First-principles data

Compound & Symmetry & System & Method & Remark & Result & lab value \\
\hline
ZrO2 & Pnma, No. 62 & - & WC & - & computed minimum direct band gap 4.262 eV & ZrO2 (monoclinic, P21/c): smallest direct gap = 5.3 eV (electron energy loss spectroscopy) \\
Sc2SbS & R-3m, No. 166 & - & hybrid DFT (HSE06) & - & volume per atom 21.1 A^3/atom & - \\
TaCoRu & P63/mmc & - & DFT (PBEsol) & without LO-TO splitting & top zone-centre optical mode 266 1/cm & - \\
TaCo2 & Fd-3m & at 12 GPa & hybrid DFT (HSE06) & - & computed bandgap energy 0.00 eV & - \\
ZrTiSi & I4/mmm, No. 139 & - & TM & - & computed bandgap energy 0.00 eV & - \\
YHfNO2 & I212121 & - & PET-OMat-S+D3(BJ) (machine-learned potential) & - & volume per atom 13.0 A^3/atom & - \\
HfTi3Se8 & C2/m, No. 12 & - & GFN1-xTB (tight binding) & doubtful: it relaxed to a cell whose proportions differ from the given one's by over 8% & incompressibility 69 GPa & - \\
C6H18Cl4P2Si & P2_1/c, No. 14 & at 2 gigapascals & rVV10 & - & computed minimum direct band gap 4.042 eV & - \\
Sr2CoZnO2S2 & P3m1 & - & DFT (r2SCAN) & - & volume per atom 18.9 A^3/atom & - \\
Ca2GaTaO6 & I4/m, No. 87 & - & SevenNet-l3i5 (machine-learned potential) & - & heat of formation -2.74 eV/atom & - \\
SrHg2Ga2 & P4/nmm, No. 129 & ε_biax = -2% in the (110) plane & BEEF-vdW & - & computed bandgap energy 0.00 eV & - \\
Ga2Al5N4Bi3 & R3m, No. 160 & - & DFT (r2SCAN) & - & volume per atom 17.8 A^3/atom & - \\
Sr2SBr2 & R-3m, No. 166 & - & BEEF-vdW & without LO-TO splitting & top zone-centre optical mode 220 1/cm & - \\
AgC4N3 & Ima2, No. 46 & - & HSE06+BSE & - & electron–hole binding energy of the lowest direct excitonic state 1.819 eV; EX (lowest bright state) 4.009 eV; BSE refractive index at 589 nm 2.074 & - \\
Ga2Se3S2 & Cm & - & DFT (LDA) & - & volume per atom 22.0 A^3/atom & - \\
Zn5Se4Te & R3m, No. 160 & - & DFT (PBEsol) & - & heat of formation -0.59 eV/atom & - \\